{"compound": "monoclinic lutetium oxyfluoride", "method": "Slack's formula on r2SCAN's elastic constants", "lattice thermal conductivity at 300 K from the Slack model [W m⁻¹ K⁻¹]": 5.02}
{"compound": "HfTa2C3", "space_group": "Immm", "method": "DFT (r2SCAN)", "E_f [eV atom⁻¹]": -0.85}
{"compound": "Zn₂ScSbO₆", "space_group": "R3", "method": "hybrid DFT (HSE06)", "calculated smallest direct gap [eV]": 4.57, "crystal density [g cm⁻³]": 5.90, "energy above the convex hull of competing phases [meV atom⁻¹]": 15}
{"compound": "MoBr3", "space_group": "P63/mcm", "system": "(10-10) surface", "method": "r2SCAN+U+rVV10", "VBM depth below vacuum [eV]": 7.08}
{"compound": "calcium stannate (103) surface", "space_group": "I4/mcm", "method": "DFT (r2SCAN)", "remark": "perhaps lowered by a distortion", "γ_surf [J/m2]": 1.38}
{"compound": "Li₂ZnSnS₄", "space_group": "Pc", "lab value": "band gap = 2.87 eV (powder, diffuse reflectance)", "method": "hybrid DFT (HSE06)", "calculated smallest direct gap [eV]": 3.37, "calculated band-gap energy (incl. SOC) [eV]": 3.35}
{"compound": "Bi₃Te₂Se₂", "space_group": "C2/m", "method": "r2SCAN, with independent particles", "extinction coefficient k of the film at 193 nm": 1.03, "n (film, λ = 193 nm)": 1.00}
{"compound": "Cd₂OS", "space_group": "I4̄2d", "method": "r2SCAN's bands fitted to HSE06's (with spin-orbit coupling)", "HSE06+SOC band gap of the bands used [eV]": 1.33}
{"compound": "Pd₄AuBi", "space_group": "C2/m", "method": "DFT (r2SCAN)", "magnetization M [Bohr magnetons per atom]": 0.00}
{"compound": "Mg₄TeSe₂S", "space_group": "Pmn2₁", "method": "DFT (r2SCAN)", "atomic volume [Å^3/atom]": 27.0}
{"compound": "BaSm₂CoO₅", "space_group": "Imm2", "system": "temperature: 300", "method": "r2SCAN+U", "remark": "without scattering by spins", "r2SCAN+U Boltzmann-transport lattice thermal conductivity κ_l along the highest-κ direction at 300 K [W m⁻¹ K⁻¹]": 2.76, "orientation-averaged κ_ph at 300 K with all elements monoisotopic (Boltzmann transport, r2SCAN with a Hubbard U correction) [W m⁻¹ K⁻¹]": 2.12, "a-axis lattice thermal conductivity κ_lat at 300 K (r2SCAN+U, phonon BTE) [W m⁻¹ K⁻¹]": 2.76, "b-axis κ_L at 300 K from the phonon BTE with r2SCAN+U [W m⁻¹ K⁻¹]": 1.53, "κ_ph ∥ c (300 K, BTE, r2SCAN with Hubbard U) [W m⁻¹ K⁻¹]": 2.06}
{"compound": "Ca₂Au₃In₅", "space_group": "Cmc2₁", "method": "r2SCAN+rVV10", "E_f [eV atom⁻¹]": -0.58}
{"compound": "ZnNi4O5", "space_group": "C2/m", "method": "DFT (r2SCAN)", "B_0 [GPa]": 212}
{"compound": "Sr₃Ga₂O₆", "space_group": "I4/mmm", "method": "r2SCAN's bands fitted to HSE06's (with spin-orbit coupling)", "HSE06+SOC band gap of the bands used [eV]": 2.85}
{"compound": "Bi3FeO7", "space_group": "P21", "method": "DFT (r2SCAN)", "E_f [eV atom⁻¹]": -1.22}
{"compound": "VSCl", "space_group": "C2/m", "method": "Boltzmann equation in r2SCAN+rVV10", "relative coherence contribution to the lattice thermal conductivity at 300 K (BTE, r2SCAN) [%]": 0.61, "average relative linewidth ⟨Γ/ω⟩ at 300 K from the r2SCAN phonon Boltzmann equation [%]": 0.95}
{"compound": "Sr₂Ga₂GeO₇", "space_group": "P2₁", "system": "temperature: 300", "method": "hybrid DFT (HSE06)", "highest principal lattice thermal conductivity at 300 K from the Peierls–Boltzmann equation with the HSE06 hybrid functional [W m⁻¹ K⁻¹]": 2.23, "average lattice thermal conductivity without isotope scattering at 300 K from the Boltzmann transport equation using HSE06 [W m⁻¹ K⁻¹]": 2.02, "HSE06-BTE ratio of four-phonon to total scattering for heat-conducting modes at T = 300 K [%]": 14.0, "phonon mean free path at which the normalized cumulative κ_L reaches 0.5 (BTE with HSE06, T = 300 K) [nm]": 33.4, "κ_L along a at 300 K (HSE06, BTE) [W m⁻¹ K⁻¹]": 1.78, "BTE-calculated LTC along the b axis at 300 K using HSE06 [W m⁻¹ K⁻¹]": 2.23}
{"compound": "Ca₂YAu₃", "space_group": "Cmcm", "method": "r2SCAN+rVV10", "E_f [eV atom⁻¹]": -0.84}
{"compound": "Ba₂YInSe₅", "space_group": "Cmc2₁", "method": "r2SCAN+rVV10", "static ε_r": 13.0}
{"compound": "Ca₄Cu", "space_group": "C2/m", "method": "DFT (r2SCAN)", "electron–phonon coupling constant times mean square phonon energy in r2SCAN [meV²]": 28, "α²F-weighted log-average phonon energy from r2SCAN [meV]": 8.9}
{"compound": "scheelite-type strontium chromate (001) surface", "system": "spin-unpolarized", "method": "DFT (r2SCAN)", "γ_surf [J/m2]": 0.47}
{"compound": "AgSnSe2", "space_group": "R-3m", "method": "r2SCAN+rVV10", "B_0 [GPa]": 72}
{"compound": "Sc3AsTe2", "space_group": "R-3m", "method": "DFT (r2SCAN)", "plasma frequency anisotropy ω_p,mid/ω_p,max along the principal axes": 1, "α_sol (flat surface) [%]": 61, "light transmittance τ_v of a layer of thickness 10 nm under daylight illumination [%]": 46, "plasmonic quality factor −ε_1/ε_2 at 633 nm": 0.00, "reflectance at 633 nm [%]": 33, "633 nm reflectivity contrast between light polarizations [points]": 8}
{"compound": "TlLuTe₂", "space_group": "R3̄m", "method": "r2SCAN+rVV10", "E_f [eV atom⁻¹]": -1.15}